First-principles data

LaPd2Ga (space group R-3m), on the lattice of LaPd2Sn; r²SCAN; avg. NN distance rNN 2.791 Å; avg. NN distance at the Ga site (6 neighbors) 2.738 Å
Al3 Co1 Ta2 (space group R-3m, No. 166), external pressure of 10 GPa; HSE; density of states within about 0.2 eV of the Fermi energy 0.482 states/eV per atom
TiFePt2 (space group Fmmm); BEEF-vdW; density of states within about 0.4 eV of the Fermi energy 0.684 states/eV per atom; DOS spin polarization near EF -40.62 %; largest atomic spin magnetic moment 2.695 Bohr magnetons
Cl6 Rb1 V1 (space group C2/m, No. 12); r²SCAN; calculated VBM–CBM gap 1.0 eV
Ru2ZnAl3 (space group Cmmm); r2SCAN+SOC; cell volume per atom 14 A^3/atom
Ag2 In1 Y3 (space group P4/mmm, No. 123); PET-OMAD-S (machine-learned potential); G_VRH 25.61 GPa; Young's modulus (Voigt–Reuss–Hill average) 67.93 GPa; elastic tensor component C11 83.81 GPa; elastic tensor component C12 55.09 GPa; elastic tensor component C13 55.65 GPa; elastic tensor component C33 85.91 GPa
Rb2HgSe (space group Fm-3m), on the lattice of Cs2HgSe; r²SCAN; calculated lowest direct bandgap 2.159 eV
ZnSnP2 (space group P-4m2); HSE; calculated VBM–CBM gap 1.3 eV; vs experiment: ZnSnP2 (I-42d): band gap = 1.66 eV (298 K, direct)
C1 Ga1 O1 Sc1 (space group P6_3mc, No. 186); HSE; calculated lowest direct bandgap 3.382 eV
Au3 Hg1 Mg2 Y2 (space group I4mm, No. 107); PET-MAD-S 1.6 (machine-learned potential); bulk modulus B0 67 GPa
MgSe (magnesium selenide) (space group P4_2/mnm, No. 136), +1.6% (100) biaxial strain, out-of-plane dimension fixed; r²SCAN; elastic strain energy 4.491 meV/atom; mean in-plane stress σ∥ (positive = tensile) 1.600 GPa
alpha-yttrium dicarbide, uniaxial strain ε = -1% along [110]; N12; cell volume per atom 13 A^3/atom; vs experiment: unstrained YC2 (I4/mmm): volume = 13.95 Å³/atom (diffraction)
Ge2 Si2 Sn1 (space group R3m, No. 160); optB86b-vdW (remark: doubtful: it includes the strain energy of another functional's geometry); enthalpy of formation 0.1 eV per atom
ZnMoO4 (zinc molybdate) (space group I4_1/a, No. 88), external pressure of 12 GPa; TM; cell volume per atom 10 A^3/atom; vs experiment: ZnMoO4 (P-1) at ambient pressure: volume = 14.27 Å³/atom (diffraction)
Ca1 O8 S2 Sr1 (space group R-3, No. 148); r2SCAN+D4; lowest optical phonon frequency at Γ (imaginary shown as negative) 73.79 1/cm; ε∞ (isotropic average) 2.643; directionally averaged long-wavelength refractive index 1.626; Δn (ne − no) -0.018
Hg2 In3 Li3 Te8 (space group P-4, No. 81); DFT-LDA (remark: doubtful: it includes the strain energy of another functional's geometry); enthalpy of formation -0.5 eV per atom